Crystal; Space group; Case; Functional; Remark; Result; experiment
alpha-PbO2-type GeO2; -; -; PBE; -; computed band gap 1.94 eV; GeO2 (rutile, P42/mnm): band gap = 4.68 eV
CdZnO2; #65; -; HSE06; -; computed smallest direct gap 1.566 eV; -
low cristobalite (SiO2); -; strained +2.25% in shear between [110] and [001]; PBE; without LO-TO splitting; highest zone-center phonon frequency 1130 cm⁻¹; unstrained SiO2 (P41212): highest zone-centre phonon = 1196 cm⁻¹ (powder, infrared spectroscopy)
Hf2InC MAX phase; -; -; PET-OMat-S (machine-learned potential); -; volume 17.8 Å³ per atom; -